DFT results

We ran HSE on La₂PtZnN (P4/mmm) (remark: without LO-TO splitting) and found that its maximum zone-center phonon frequency (no LO-TO splitting) is 601 cm^-1. We ran SevenNet-l3i5 (machine-learned potential) on MgCdSn2Sb4 (I-4) (remark: without LO-TO splitting) and found that its maximum zone-center phonon frequency (no LO-TO splitting) is 242 cm^-1. We ran GGA-PBEsol on CsBiS2 (R3m) (remark: without LO-TO splitting) and found that its maximum zone-center phonon frequency (no LO-TO splitting) is 249 cm^-1. We ran PBEsol+D3(BJ) on CO2 (R-3m) (remark: without LO-TO splitting) and found that its maximum zone-center phonon frequency (no LO-TO splitting) is 2305 cm^-1. Experimentally, CO2 (alpha-CO2 (cubic), Pa-3) has a highest zone-centre phonon of 2344 cm⁻¹ (film, 65 K, infrared transmission spectroscopy). We ran HSE on BaTa₂O₆ (P-31m) (remark: without LO-TO splitting) and found that its maximum zone-center phonon frequency (no LO-TO splitting) is 786 cm^-1. When Pd₂NiSn₄ (R-3m) is calculated with GGA-PBEsol (remark: without LO-TO splitting), the maximum zone-center phonon frequency (no LO-TO splitting) is 245 cm^-1. When Zr3Hg (Pm-3n) is calculated with GGA-PBEsol (remark: without LO-TO splitting), the maximum zone-center phonon frequency (no LO-TO splitting) is 254 cm^-1. When Ni₄ZnSb (C2/m) is calculated with r²SCAN (remark: without LO-TO splitting), the maximum zone-center phonon frequency (no LO-TO splitting) is 260 cm^-1. When CoPdNi₂ (P4/mmm) is calculated with PET-OMat-S (machine-learned potential) (remark: without LO-TO splitting), the maximum zone-center phonon frequency (no LO-TO splitting) is 253 cm^-1. When In₃Al₂P₂As₃ (Imm2) ([100]–[001] shear strain: +3%) is calculated with MACE-MPA-0 (machine-learned potential) (remark: without LO-TO splitting), the maximum zone-center phonon frequency (no LO-TO splitting) is 378 cm^-1. We ran GGA-PBEsol on W₂TaVC₄ (R-3m) (remark: without LO-TO splitting) and found that its maximum zone-center phonon frequency (no LO-TO splitting) is 705 cm^-1. We ran MEAM (force field) on VNi (P2₁/m) (+0.8% uniaxial deformation along [010]) (remark: without LO-TO splitting) and found that its maximum zone-center phonon frequency (no LO-TO splitting) is 345 cm^-1. When MoN (P6₃/mmc) ((11-20)-plane biaxial strain: +2.4%, cell clamped out of plane) is calculated with r²SCAN (remark: without LO-TO splitting), the maximum zone-center phonon frequency (no LO-TO splitting) is 541 cm^-1. When Ta₈Hg (I4/mmm) is calculated with GGA-PBEsol (remark: without LO-TO splitting), the maximum zone-center phonon frequency (no LO-TO splitting) is 183 cm^-1. When lonsdaleite Si (ε_biax = +1.5% in the (0001) plane) is calculated with SCC-DFTB (tight binding) (remark: without LO-TO splitting), the maximum zone-center phonon frequency (no LO-TO splitting) is 501 cm^-1. In experiments on unstrained Si (4-layer polytype, P63/mmc), the highest zone-centre phonon is 516 cm⁻¹ (powder, Raman at room temperature). When cubic BAs (P = 3 GPa) is calculated with GGA-PBEsol (remark: without LO-TO splitting), the maximum zone-center phonon frequency (no LO-TO splitting) is 705 cm^-1. When BAs (zinc blende, F-43m) at ambient pressure is measured, the highest zone-centre phonon is 698 cm⁻¹ (single crystal, 294 K, Raman spectroscopy).